Calculations on CrB-type niobium monoboride [#63] (+3% biaxial strain parallel to (010)) with r²SCAN-L yield a volume of 12.0 Å^3/atom. As measured, unstrained NbB (Cmcm) has a volume of 11.39 Å³/atom (diffraction).
With SevenNet-0+D3(BJ) (machine-learned potential), we obtain for C18H8N4O2 [#12] a volume of 9.4 Å^3/atom. Experiment gives it a volume of 10.04 Å³/atom (296 K, diffraction).
Calculations on Rh4Sb4SeS3 [#146] with SevenNet-l3i5 (machine-learned potential) yield a volume of 19.3 Å^3/atom.
With SevenNet-0+D3(BJ) (machine-learned potential), we obtain for Sc4Se3Te3 [#166] (+0.75% biaxial strain parallel to (0001)) a volume of 25.7 Å^3/atom.
With r2SCAN, we obtain for SrNi3O4 [P4/mmm] a volume of 13.0 Å^3/atom.
With SevenNet-l3i5+D3(BJ) (machine-learned potential), we obtain for ZrTe2O6 [#164] a volume of 17.3 Å^3/atom.
Calculations on Pb5SnSe6 [P-3m1] (+1% biaxial strain in the (11-20) plane) with SevenNet-0 (machine-learned potential) yield a volume of 30.0 Å^3/atom.
Calculations on Al2TeSe [#156] with HSE06+D3 yield a volume of 28.4 Å^3/atom.
With r2SCAN, we obtain for MoNb2Si3Ge3 [C2] a volume of 15.0 Å^3/atom.
Calculations on C12H12N2Te2 [#2] with LDA yield a volume of 10.5 Å^3/atom. As measured, C12H12N2Te2 (P-1) has a volume of 11.63 Å³/atom (93 K, diffraction).
With PET-OMAD-S (machine-learned potential), we obtain for In5BP6 [C2/m] (at 10 GPa) a volume of 17.1 Å^3/atom.
With PBEsol, we obtain for ZnNbF6 [Fm-3m] (-0.5% biaxial strain in the (001) plane) a volume of 15.7 Å^3/atom.
With SevenNet-l3i5 (machine-learned potential), we obtain for Ba3GaO4F [I4/mcm] a volume of 17.8 Å^3/atom.
Calculations on CuTa2Sb3 [#115] with r2SCAN yield a volume of 19.7 Å^3/atom.
Calculations on V4Fe2NiPtSn4 [#82] with HSE06 yield a volume of 16.5 Å^3/atom.
Calculations on Cr2S3Se [#156] (+1% biaxial strain parallel to (0001)) with r²SCAN+D3(BJ) yield a volume of 17.1 Å^3/atom.
With r2SCAN, we obtain for Pt2FeNi2Si2 [C2/m] (spins parallel) (remark: doubtful) a volume of 12.7 Å^3/atom.
Calculations on Cs2HAuBr6 [I4/mmm] with HSE06 yield a volume of 35.2 Å^3/atom.
Calculations on BeCdSeTe [#115] with r2SCAN yield a volume of 25.4 Å^3/atom.
With OFR2, we obtain for Ni3Sn [#194] (at 4 GPa) a volume of 12.2 Å^3/atom. In the lab, Ni3Sn (P63/mmc) at ambient pressure shows a volume of 12.89 Å³/atom (diffraction).
With PBEsol, we obtain for Co4Ru5 [#139] (+2% uniaxial deformation along [110]) a volume of 12.1 Å^3/atom.
Calculations on Ta3Ru3Pd2 [#47] (-1.5% biaxial strain parallel to (100)) with r2SCAN yield a volume of 15.1 Å^3/atom.
With r2SCAN, we obtain for LaFeCN [#129] (at 5 GPa) a volume of 11.9 Å^3/atom.
With PBEsol, we obtain for MgNiSn2O6 [#146] (alternating spin-up and spin-down (0001) planes) a volume of 11.2 Å^3/atom.
With r2SCAN, we obtain for In2B2NAs3 [#38] a volume of 18.0 Å^3/atom.
Calculations on CBr3F3Ge [#12] with HSE06+D3 yield a volume of 26.2 Å^3/atom.
With PBEsol, we obtain for Ti8Co7Ir [I4/mmm] (at 16 GPa) a volume of 12.1 Å^3/atom.
Calculations on X2-Y2SiO5 [C2/c] (-1% biaxial strain in the (001) plane) with r2SCAN yield a volume of 13.2 Å^3/atom. Experimentally, unstrained Y2SiO5 (C2/c) has a volume of 13.83 Å³/atom (diffraction).
Calculations on Fe4Sb4Se3S [P1] (at 5 GPa) with r2SCAN yield a volume of 16.9 Å^3/atom.
With PBEsol, we obtain for Cu2AuSn [#160] (at 2.5 GPa) a volume of 15.3 Å^3/atom.
With HSE06, we obtain for Sc2Rh4TlAl [#123] a volume of 15.7 Å^3/atom.
With r²SCAN+rVV10, we obtain for NiGeF4 [#15] (at 3 GPa) a volume of 12.0 Å^3/atom.